As measured, BiSBr (Pnma) has a = 8.02, b = 4.01, c = 9.7 Å (diffraction, on the paper's own axes). As measured, unstrained BiSBr (Pnma) has a density of 6.83 g/cm³ (298 K, X-ray). According to PBE+D3(BJ), demicheleite-(Br) (bismuth sulfide bromide) (biaxial ε∥ = -1.5%, (100) plane) has a cell length a of 8.257 Å, a unit-cell parameter b of 3.993 Å, a length of lattice vector c of 9.584 Å, a volumetric mass density of 6.746 g/cm³, a mean nearest-neighbour distance of 2.768 Å and a distance from sulfur to the closest atom in its first coordination shell of 2.635 Å. According to PBE, Ir3Se8 (space group R-3) (remark: doubtful) has an electronic DOS in a window of about ±0.4 eV centered on the Fermi energy of 0.291 states/eV per atom. At the PBEsol level, Zr5HfCN5 (space group P3m1) (-1.5% uniaxial strain along [1-100]) shows a mean atomic volume of 11.8 Å3/atom. At the PBE level, cubic BaZrO3 (space group Pm-3m) (+2.25% shear strain between [001] and [110]) shows a harmonic mean of the directional hole effective masses of 1.230 m0, a ΔE vs. the undeformed cell of 1.988 meV/atom and a shear component of the stress tensor of 1.944 GPa. At the LDA level, VSnS2Se2 (space group P3m1) ((0001) biaxial strain, ε∥ = +2%, ε⊥ = 0) shows a calculated band gap of 0.00 eV. According to HSE06, ordered GeS0.25Se0.5Te0.25 (space group Pm) (under uniaxial strain of +4.5% in the [001] direction) has a calculated Eg (direct) of 1.007 eV. At the PBE level, ordered Ta0.5Nb0.5C (space group P-3m1) shows an elastic tensor component C13 of 182.8 GPa, an elastic tensor component C33 of 640.0 GPa, an elastic tensor component C44 of 136.2 GPa, a VRH Poisson's ratio of 0.261, a polycrystalline longitudinal sound velocity of 7.001 km s⁻¹ and a polycrystalline transverse sound velocity of 3.982 km s⁻¹. At the r2SCAN level, YScV2O6 (space group P-3m1) (without spin polarization) (remark: doubtful: it includes the strain energy of another functional's geometry) shows a ΔE with respect to the FM-initialized state of 683.1 meV per V atom. According to CHGNet 0.3.0 (machine-learned potential), Ba2ZrVS6 (space group P-3m1) ((11-20) biaxial strain, ε∥ = +1.5%, ε⊥ = 0) has a ΔE vs. the undeformed cell of 2.084 meV/atom and a mean biaxial stress (tension positive) of 0.829 GPa. According to SevenNet-0 (machine-learned potential), Mg2ZnO3 (space group C2/m) (-2% biaxial strain in the (001) plane) has a ΔE vs. the undeformed cell of 7.117 meV/atom and a mean biaxial stress (tension positive) of -6.015 GPa. Measurements on Mg0.5Zn0.5O (alloy, P63mc) find a band gap of 4.5 eV (film). At the PBE+D3 level, ordered Mg0.5Zn0.5O (space group R-3m) (under uniaxial strain of +1.2% in the [0001] direction) shows a calculated band gap of 2.50 eV. At the PET-MAD-S 1.6 (machine-learned potential) level, LuAl3C3 (space group P6_3/mmc) shows a compression modulus of 150 GPa. At the PET-OMat-S (machine-learned potential) level, PbSnSeTe (space group R3m) (-3.6% biaxial strain in the (0001) plane) (remark: without LO-TO splitting) shows a highest optical phonon frequency at Γ of 137 1/cm. At the r2SCAN level, Zr4Al3C6 (space group P6_3/mmc) (under uniaxial strain of -1% in the [11-20] direction) shows a mean transverse strain ε_trans of 0.206 %. As measured, unstrained BaMn2Sb2 (tetragonal ThCr2Si2-type, I4/mmm) has a band gap of 0.41 eV (four-probe electrical resistivity). At the PBEsol level, BaMn2Sb2 (space group I4/mmm) (+2.4% uniaxial strain along [110], other dimensions held) (remark: not the ground state) shows a calculated band gap of 0.00 eV. At the PBEsol level, Al2Cu (space group P-3m1) (+4.5% biaxial strain in the (11-20) plane, other dimensions held) (remark: without LO-TO splitting) shows a highest optical phonon frequency at Γ of 280 1/cm.